DFT results

Within r²SCAN, ordered InAs0.5P0.5 in P3m1 (+2% equibiaxial strain in (0001)) is found to have a strain along the (0001) plane normal of -1.006 %.

Within PET-OMAD-S (machine-learned potential), TlGaSeTe in Fmmm (+1.6% uniaxial strain along [100], other dimensions held) is found to have an E(ε) − E(0) of 1.589 meV/atom and a σ (uniaxial, tension positive) of 1.145 GPa.

Experimentally, unstrained Nb2O5 (orthorhombic T-phase, Pbam) has a band gap of 3.42 eV (powder, UV-vis spectroscopy). Nb2O5 in Pmm2 (+1% equibiaxial strain in (010)) was studied in GGA-PBE, where its calculated direct gap Eg,dir equals 2.132 eV.

Within LDA, ZnCoSiO4 in Imma (+2% equibiaxial strain in (100)) is found to have a total magnetic moment per atom of 0.00 μ_B/atom.

Within PBE+D3(BJ), 2H-VS2 (at the lattice parameters of TaS2) is found to have an orientationally averaged ρλ figure of merit of 40.81 10⁻¹⁶ Ω m², a basal-plane ρλ of 37.88 10⁻¹⁶ Ω m² and a ρλ along the c-axis of 48.25 10⁻¹⁶ Ω m².

Sc2Ge2Se5 in P-3m1 was studied in revTPSS, where its electron band mass equals 0.24 m₀.

NbLi4O4 in I4/m (+3% equibiaxial strain in (001)) was studied in PET-OMat-S (machine-learned potential), where its E(ε) − E(0) equals 7.256 meV/atom and its mean in-plane stress (negative in compression) equals 3.857 GPa.

Measurements on Hg (P21/c) find a volume of 45.13 Å³/atom (diffraction). Hg in P6/mmm was studied in LDA, where its cell volume per atom equals 22.8 Å^3/atom.